First-principles data

Crystal	Symmetry	System	experimental value	Method	Volume [Å³/atom]
LiNbO2	P63/mmc	-1% uniaxial strain along [11-20]	unstrained LiNbO2 (P63/mmc): volume 9.66 Å³/atom (diffraction)	GGA-PBEsol	9.4
NaBaSb	F-43m	-	-	vdW-DF-C09	39.8